DFT results

| Compound | Symmetry | System | Theory | Remark | Result | observed |
|---|---|---|---|---|---|---|
| BiVAs2Br2 | Pmm2 | - | LDA | - | ΔE_f -0.4 eV per atom | - |
| AlGaInP3 | No. 8 | +0.8% biaxial strain in the (100) plane | r2SCAN | doubtful | CBM effective mass 0.36 m_0 | - |
| FeCoPtNi | Pmm2 | +0.8% uniaxial strain along [010] | r2SCAN | - | DOS near E_F (about ±0.2 eV) 0.809 states/eV per atom; average v_F 3.225 10⁵ m/s; DOS spin polarization near E_F -63.19 %; highest spin moment of any atom 3.037 Bohr magnetons | - |
| CaP2Pd2 | No. 139 | - | PET-OMat-S (machine-learned potential) | - | frequency of the lowest Γ-point optical mode (negative values denote imaginary frequencies) 60.39 cm⁻¹ | - |
| Cu2Na2O6Te | No. 12 | +0.5% uniaxial strain along [001] | PBEsol | - | length of lattice vector a 5.803 Å; lattice parameter b 8.645 Å; lattice parameter c 6.016 Å; density 4.809 g/cm^3; average nearest-neighbor distance 2.011 Å; minimum first-shell distance around Cu 1.957 Å | Cu2Na2O6Te (C2/m): a = 5.706, b = 8.675, c = 5.938 Å (single crystal, single-crystal X-ray diffraction, on the paper's own axes) |
| CdHgSeTe | No. 160 | - | HSE06 | - | theoretical minimum vertical band gap 0.166 eV | - |
| AsBi2O8V | No. 82 | +1.6% biaxial strain in the (110) plane | PBEsol | - | theoretical bandgap 2.4 eV | - |
| ordered ZrS1.5Te0.5 | No. 31 | - | rev-vdW-DF2 | - | longest Te bond length in the first coordination shell 2.968 Å | - |
| vacancy-ordered double perovskite cesium hexachlorostannate(IV) | - | - | LDA | - | bulk modulus 19 GPa | - |
| CdGa2O6Pb | No. 148 | at 3 GPa | PBEsol | - | volume per atom 13 Å³/atom | - |
| NaLiBa2As2 | P-62m | - | PBE | - | ΔE_f -0.9 eV per atom | - |
| aluminium sulphide (Al2S3) | No. 167 | +3% biaxial strain in the (0001) plane, other dimensions held | PBE | - | frequency of the lowest Γ-point optical mode (negative values denote imaginary frequencies) 155.3 cm⁻¹ | - |
| PtTa2P3F3 | Cm | - | LDA | - | theoretical bandgap 0.5 eV | - |
| stannous oxide (SnO) | - | atomically thin sheet, -1% uniaxial strain along a shortest lattice vector | r2SCAN | - | theoretical bandgap 3.4 eV | - |
| CoFe2Ni2 | No. 166 | - | MEAM (force field) | - | G_H 69.69 GPa; Young's modulus (Voigt–Reuss–Hill average) 186.6 GPa; elastic constant C11 311.9 GPa; elastic constant C12 141.9 GPa; elastic constant C13 129.0 GPa; elastic constant C33 313.9 GPa | - |
| crednerite (CuMnO2) | - | - | WC | not the ground state | ΔE_f -1.3 eV per atom | - |
| SbSe10Ta3 | No. 25 | - | PBEsol | - | DOS near E_F (about ±0.4 eV) 0.480 states/eV per atom | - |
| C2Ge2HfSi3 | No. 156 | at 8 GPa | PBE | - | volume per atom 14 Å³/atom | - |
| Cu3Ir3W2 | No. 115 | at 15 GPa | revPBE | - | DOS near E_F (about ±0.2 eV) 0.864 states/eV per atom | - |
| lanthanum copper oxyselenide (LaCuOSe) | No. 129 | - | PBE0 | - | theoretical bandgap 3.2 eV | band gap = 2.8 eV (ZrCuSiAs type) |
| HfO9Sr3Zr2 | No. 123 | +2% uniaxial strain along [001] | revTPSS | - | CBM effective mass 0.50 m_0 | - |
| BaCaSi4 | P2/m | - | PBE | - | minimum first-shell distance around Si 2.395 Å; longest Si bond length in the first coordination shell 2.480 Å | - |
| wurtzite carborundum | - | -0.75% biaxial strain in the (10-10) plane | HSE06@PBE | - | theoretical bandgap 3.2 eV | unstrained SiC (2H, P63mc): band gap = 3.3 eV |
| HfS8V2W | No. 10 | - | MACE-MPA-0 (machine-learned potential) | - | volume per atom 18 Å³/atom | - |